When half-Heusler YNiSb is calculated with MS2, the theoretical band gap is 0.34 eV.

When orthorhombic Lu2Pd5B4 (#69) is calculated with HSEsol+SOC, the theoretical band gap is 0.00 eV.

When AuRhO2 (R-3m) (+3.6% shear strain between [1-100] and [0001]) is calculated with HSE06, the theoretical band gap is 1.70 eV.

We ran r2SCAN on monoclinic HfZr2TiTe8 (#10) and found that its theoretical band gap is 0.00 eV.

We ran r2SCAN on trigonal Ga5AlAs4Sb2 (#156) and found that its theoretical band gap is 0.00 eV.

When trigonal Pd2AuTe6 (#162) (-2.4% (0001) biaxial strain) is calculated with HSE06, the theoretical band gap is 0.00 eV.

We ran LDA (VWN) on Sc2Ir4SnGe (P4/nmm) and found that its theoretical band gap is 0.00 eV.

When orthorhombic ordered Cd0.75Hg0.25S (#25) is calculated with WC, the theoretical band gap is 0.50 eV.

When Nb2MnTe4 (C2/m) (spins parallel) is calculated with HSE06, the theoretical band gap is 0.00 eV.

We ran B3LYP on Cd3Hg5S7Se (P3m1) and found that its theoretical band gap is 0.65 eV.

We ran DD-RSH-CAM on monoclinic CsKI2O6 (#6) and found that its theoretical band gap is 5.74 eV.

We ran PBEsol on orthorhombic Cs2HfO3 (#63) and found that its theoretical band gap is 4.02 eV.

When monoclinic YAlN2 (#12) is calculated with r2SCAN, the theoretical band gap is 1.53 eV.

When C3S8 (P-1) is calculated with HISS, the theoretical band gap is 2.57 eV.

Measurements on ScNiSb (F-43m) find a band gap of 0.38 eV (Arrhenius fit of resistivity). When half-Heusler ScNiSb (#216) is calculated with MS2, the theoretical band gap is 0.26 eV.

When tetragonal Zn2Sn2Se3Te (#99) is calculated with TASK, the theoretical band gap is 0.00 eV.

Experiment gives Sb2S3 (orthorhombic, Pnma) a band gap of 1.72 eV (298 K, direct). When rhombohedral Sb2S3 (diantimony trisulfide) (#167) is calculated with LDA, the theoretical band gap is 0.83 eV.

Experimentally, SiP (Cmc21) has a band gap of 1.71 eV. When monoclinic SiP (silicon monophosphide) (#12) is calculated with CAM-B3LYP (remark: doubtful: differences from other cells or methods may come from unequal k-meshes, smearings or other settings), the theoretical band gap is 4.54 eV.

We ran HSEsol on tetragonal W5TaNi2 (#115) and found that its theoretical band gap is 0.00 eV.

We ran LAK on orthorhombic Bi2Al3P3S3 (#25) (at the lattice parameters of In2Al3P3S3) and found that its theoretical band gap is 0.00 eV.

When monoclinic LiAlSiGeO6 (#3) (ε_biax = +1% in the (010) plane, all other strains zero) is calculated with HSE06, the theoretical band gap is 6.17 eV.

We ran HSE06 on orthorhombic MnFe8Ni3 (#47) and found that its theoretical band gap is 0.00 eV.

When trigonal ordered PtS1.6Se0.4 (#164) is calculated with HSE06+D3, the theoretical band gap is 1.15 eV.

Experimentally, unstrained HfPd2In (Heusler, Fm-3m) has a band gap of 0 eV (a metal, no gap). We ran HSEsol on HfPd2In (P4/mmm) (+0.75% uniaxial strain along [100]) and found that its theoretical band gap is 0.00 eV.